Computed values

Calculations on Cs₂TeCl₂Br₄ (I4/mmm) with GGA-PBEsol (remark: without LO-TO splitting) yield a highest zone-center phonon of 249 cm⁻¹. With GGA-PBEsol, we obtain for CaAg₂GaS₄ (I4̄2m) (remark: without LO-TO splitting) a highest zone-center phonon of 346 cm⁻¹. Calculations on MgZnSi2P4 (I-4) with r2SCAN meta-GGA (remark: without LO-TO splitting) yield a highest zone-center phonon of 481 cm⁻¹. Calculations on Hf3InN (Pm-3m) (on the lattice of Ti3InN) with r2SCAN meta-GGA (remark: without LO-TO splitting) yield a highest zone-center phonon of 665 cm⁻¹. With r²SCAN+D4, we obtain for CsBrF₂ (Pnnm) (at a pressure of 6 GPa) (remark: without LO-TO splitting) a highest zone-center phonon of 454 cm⁻¹. With rVV10, we obtain for S (Cmme) (at a pressure of 1.5 GPa) (remark: without LO-TO splitting) a highest zone-center phonon of 706 cm⁻¹. In the lab, S (Fddd) at ambient pressure shows a highest zone-centre phonon of 476.8 cm⁻¹ (vibrational spectroscopy below 20 K). Calculations on FeGa (P6/mmm) with r2SCAN meta-GGA (remark: without LO-TO splitting) yield a highest zone-center phonon of 327 cm⁻¹. With r2SCAN meta-GGA, we obtain for CuAlSn2O6 (R3) (at 16 GPa) (remark: without LO-TO splitting) a highest zone-center phonon of 755 cm⁻¹. Calculations on BaZnGe (P6₃/mmc) (constrained to the CaZnGe lattice) with GGA-PBEsol (remark: without LO-TO splitting) yield a highest zone-center phonon of 251 cm⁻¹. Calculations on GaAsSe₄ (P4̄2c) with r²SCAN+D3(BJ) (remark: without LO-TO splitting) yield a highest zone-center phonon of 317 cm⁻¹. With HSE06 hybrid DFT, we obtain for NiAsSe (Pmn2₁) (remark: without LO-TO splitting) a highest zone-center phonon of 272 cm⁻¹. Calculations on Co2HfSi2 (I4/mmm) (at 6 GPa) with PET-OMAD-S (machine-learned potential) (remark: without LO-TO splitting) yield a highest zone-center phonon of 560 cm⁻¹. With LDA+U, we obtain for cubic TiO₂ (Fm3̄m) (remark: without LO-TO splitting) a highest zone-center phonon of 595 cm⁻¹. As measured, TiO2 (rutile, P42/mnm) has a highest zone-centre phonon of 826 cm⁻¹ (Raman-active B2g mode). Calculations on PoO₂ (Fm3̄m) with r2SCAN meta-GGA (remark: without LO-TO splitting) yield a highest zone-center phonon of 465 cm⁻¹. With PET-MAD-S 1.6 (machine-learned potential), we obtain for LaGa₆ (P4/mmm) (remark: without LO-TO splitting) a highest zone-center phonon of 259 cm⁻¹. Calculations on fluorite-type PtSn₂ ((111) biaxial strain, ε = +1%) with GGA-PBEsol (remark: without LO-TO splitting) yield a highest zone-center phonon of 144 cm⁻¹. With r2SCAN meta-GGA, we obtain for Ir₃Zn (P6̄m2) (constrained to the Co₃Zn lattice) (remark: without LO-TO splitting) a highest zone-center phonon of 385 cm⁻¹. Calculations on Hf3SnO8 (P-43m) with HSE12s+SOC (remark: without LO-TO splitting) yield a highest zone-center phonon of 767 cm⁻¹. Calculations on CsRbLiRhBr₆ (P3m1) with r2SCAN meta-GGA (remark: without LO-TO splitting) yield a highest zone-center phonon of 286 cm⁻¹. With HSE06 hybrid DFT, we obtain for ScAlO₃ (P2₁/m) (remark: without LO-TO splitting) a highest zone-center phonon of 817 cm⁻¹. Calculations on InCu₂Sb (Pmmm) with SevenNet-l3i5 (machine-learned potential) (remark: doubtful: it relaxed to a cell whose proportions differ from the given one's by over 8%; without LO-TO splitting) yield a highest zone-center phonon of 181 cm⁻¹. With PET-OMAD-S (machine-learned potential), we obtain for Li₂CdSnS₄ (I4̄2m) (remark: without LO-TO splitting) a highest zone-center phonon of 380 cm⁻¹. With GGA-PBEsol, we obtain for InAuCu2Sn8 (I4/mmm) (remark: without LO-TO splitting) a highest zone-center phonon of 153 cm⁻¹. With r2SCAN meta-GGA, we obtain for MgZnCdS3 (P1) (remark: without LO-TO splitting) a highest zone-center phonon of 354 cm⁻¹. Calculations on Y₂SSeH₂ (P3̄m1) with MACE-MPA-0+D3(BJ) (machine-learned potential) (remark: without LO-TO splitting) yield a highest zone-center phonon of 1117 cm⁻¹. With r2SCAN meta-GGA, we obtain for Pb2GeSn (P3m1) (-0.8% biaxial strain in the (0001) plane) (remark: without LO-TO splitting) a highest zone-center phonon of 179 cm⁻¹. Calculations on GaB₂N₂P (I4̄m2) (at a pressure of 9 GPa) with GGA-PBEsol (remark: without LO-TO splitting) yield a highest zone-center phonon of 960 cm⁻¹. Calculations on TaAl₂F₈ (C2/m) with rVV10 (remark: without LO-TO splitting) yield a highest zone-center phonon of 799 cm⁻¹. With GGA-PBEsol, we obtain for ilmenite-type MnNiO₃ (under biaxial strain of -3% in the (0001) plane, other dimensions fixed) (remark: without LO-TO splitting) a highest zone-center phonon of 698 cm⁻¹. Calculations on NiSn (P2₁3) with BEEF-vdW (remark: without LO-TO splitting) yield a highest zone-center phonon of 178 cm⁻¹. Calculations on AuGeTe4 (C2/m) (-2.4% biaxial strain in the (010) plane) with MACE-MPA-0 (machine-learned potential) (remark: without LO-TO splitting) yield a highest zone-center phonon of 142 cm⁻¹. With SevenNet-0 (machine-learned potential), we obtain for Ta₆O (C2/m) (under biaxial strain of +2.4% in the (001) plane, other dimensions fixed) (remark: without LO-TO splitting) a highest zone-center phonon of 418 cm⁻¹.